Calculated properties

As2 Ga3 Sb1 [P3m1, trigonal], Si on the Sb site (site 2 of 2), 1/6 substitution; DFT (LDA) (remark: doubtful: it includes the strain energy of another functional's geometry); substitution energy 0.50 eV
In2Ga2AlAs5 [R3m], (11-20) surface, 6.3 Å film; DFT-PBE; calculated smallest direct gap 0.682 eV
Ba1 O4 Sr1 Ti1 [I4mm, tetragonal], (100) face, 7.9 Å thick film; SevenNet-l3i5 (machine-learned potential); surface energy 0.83 J/m²
tetragonal strontium zirconium oxide; DFT-PBEsol; volume 13.7 Å³ per atom [measured: SrZrO3 (Pnma): volume = 13.79 Å³/atom (diffraction)]